Computed values

Task: estimate the DFT (PBEsol) result for the (001) face of NiAl5 (#10) (t_film = 19.7 Å) (remark: doubtful: the cells may differ in a second way, such as a distortion that only some of them made, so their differences needn't come from the stated change).
Answer: work function 4.14 eV

Q: What does DFT (r2SCAN) give for Cd substituting for Ca in 6R-CaSi2 (R-3m) (1 in 8)?
A: The average DOS within approximately ±0.4 eV of the Fermi level is 0.171 states/eV per atom.

Task: estimate the MACE-MPA-0 (machine-learned potential) result for the (100) face of B3NP2 (#44) (t_film = 7.5 Å).
Answer: E_surf 1.13 J m-2

Task: estimate the DFT (PBE) result for Nb5CN4 (I4/m).
Answer: average DOS within approximately ±0.4 eV of the Fermi level 0.412 states/eV per atom

Task: estimate the DFT (PBE) result for the (11-20) face of L11 PtCu (#166) (t_film = 5.5 Å).
Answer: avg. NN distance r_NN 2.596 Å, film thickness t from the outermost nuclear positions 4.005 Å and minimum interatomic distance 2.579 Å

Task: estimate the DFT (PBEsol) result for AgCu2Sn (#38).
Answer: unit-cell parameter a 4.374 Å, b-axis length 5.664 Å and c-axis lattice parameter 9.958 Å

Q: What does DFT (LDA) give for the (110) face of rocksalt PbTe (#225) (t_film = 9.1 Å)?
A: The CBM depth below vacuum is 4.17 eV.
Experimentally, PbTe (Fm-3m) has an electron affinity of 4.6 eV (photoemission).

Task: estimate the DFT (PBEsol) result for FeCoB2 (#26).
Answer: cell volume per atom 7.6 Å3/atom

Q: What does DFT (PBEsol) give for the (001) face of rocksalt PbSe (t_film = 6.2 Å)?
A: The CBM depth below vacuum is 3.28 eV.
As measured, PbSe (Fm-3m) has an electron affinity of 4.2 eV.

Task: estimate the DFT (PBEsol) result for the (001) face of wolframite-type ScTaO4 (#13) (t_film = 7.7 Å).
Answer: ionisation energy 6.52 eV

Q: What does rev-vdW-DF2 give for Cr substituting for Mo (site 1 of 3) in WMo3SSe7 (P3m1) (1 in 9) (remark: doubtful)?
A: The unit-cell parameter a is 3.278 Å, the c-axis lattice parameter is 25.86 Å, the average distance from the impurity site to the 6 nearest atoms is 2.405 Å and the ΔV/V (per-atom volumes) is -0.705 %.

Q: What does PBE+D3 give for a (001) film of NaTl (about 8 Å thick, with Ag for the outermost Na)?
A: The average DOS within approximately ±0.2 eV of the Fermi level is 0.700 states/eV per atom.

Q: What does HSE06@PBE give for the (110) face of cristobalite-like GeSe2 (#122) (t_film = 8.2 Å)?
A: The CBM depth below vacuum is 4.30 eV.

Q: What does DFT (PBE) give for the (001) face of CoNi2Si6 (#71) (t_film = 11.4 Å)?
A: The E_surf is 1.29 J m-2.

Q: What does DFT (PBEsol) give for ZrTiSi2 (Pmc21)?
A: The ΔE_f is -0.90 eV/atom.

Q: What does PBE0@PBE give for 2H-WTe2 (#194)?
A: The calculated E_g is 1.80 eV.
As measured, WTe2 (1T', 6-layer polytype) has a band gap of 0.06 eV (quantum spin Hall monolayer on bilayer graphene/6H-SiC, ARPES).

Task: estimate the revTPSS result for NbWMo2Ge4Si4 (#1) (remark: doubtful: it includes the strain energy of another functional's geometry).
Answer: ΔE_f -0.43 eV/atom

Task: estimate the PBEsol0 result for ZrSe2 (#29).
Answer: calculated largest energy gap near the Fermi level 1.769 eV and calculated energy gap between occupied and unoccupied states 1.769 eV
In experiments on ZrSe2 (P-3m1), the band gap is 1.18 eV.

Q: What does DFT (PBE) give for neutral antisite S on the Sn sublattice (SSn) in velikite (Cu2HgSnS4) (calculated in a cell of 32 atoms)?
A: The average outward displacement of the defect's nearest neighbors is -0.006 Å and the largest displacement magnitude among host-lattice atoms is 0.282 Å.

Q: What does HSE06@PBE give for the (111) face of C (#227) (6.2 Å film with H-terminated surfaces)?
A: The ionisation energy is 4.42 eV.

Task: estimate the DFT (r2SCAN) result for the (0001) face of W4Mo (#166) (t_film = 9.1 Å).
Answer: work function 4.18 eV

Q: What does DFT (PBE) give for Cs2IBr (#123)?
A: The maximum phonon frequency at Γ (simulation cell) is 71.99 1/cm and the formation energy referenced to the Pm-3m phases of CsBr and CsI is 12.66 meV/atom.

Task: estimate the PBE+D3(BJ) result for Ta5NbO9Se3 (#157).
Answer: ΔE_f -1.81 eV/atom

Q: What does LDA (VWN) give for CdCl2-type CoCl2?
A: The maximum local spin moment is 2.466 μB.
Measurements on it find an ordered moment of 3.1 μB (rhombohedral, for Co, neutron diffraction).

Task: estimate the DFT (r2SCAN) result for SnGe5 (#156).
Answer: unit-cell parameter a 4.124 Å and c-axis lattice parameter 10.12 Å

Q: What does DFT (PBEsol) give for the (100) face of orthorhombic NiGe (#62) (t_film = 10.6 Å)?
A: The E_surf is 2.04 J m-2.

Task: estimate the AM05 result for the (110) face of B2 RuAl (t_film = 6.3 Å).
Answer: E_surf 2.62 J m-2

Q: What does DFT (LDA) give for Zr replacing Ti (ZrTi) (site 1 of 2) in TiWN (#8) (doped with 16.7% zirconium)?
A: The unit-cell parameter a is 5.113 Å, the b-axis length is 8.838 Å, the c-axis lattice parameter is 4.758 Å, the average distance from the impurity site to the 3 nearest atoms is 2.169 Å and the ΔV/V (per-atom volumes) is 2.432 %.

Task: estimate the MACE-MPA-0 (machine-learned potential) result for SiGeO4 (#1).
Answer: cell volume per atom 18.8 Å3/atom

Q: What does DFT (LDA) give for the (100) face of cassiterite (SnO2) (t_film = 11.9 Å) (remark: doubtful: it includes the strain energy of another functional's geometry)?
A: The E_surf is 1.57 J m-2.

Task: estimate the PBEsol+D3 result for the (001) face of LiAlO2 (#92) (t_film = 4.7 Å) (remark: doubtful: it includes the strain energy of another functional's geometry).
Answer: E_surf 1.87 J m-2

Q: What does DFT (LDA) give for neutral antisite Mo on the Nb sublattice (MoNb) in NbMo2S3Se3 (#156) (calculated in a cell of 36 atoms) (remark: doubtful)?
A: The average DOS within approximately ±0.4 eV of the Fermi level is 0.217 states/eV per atom.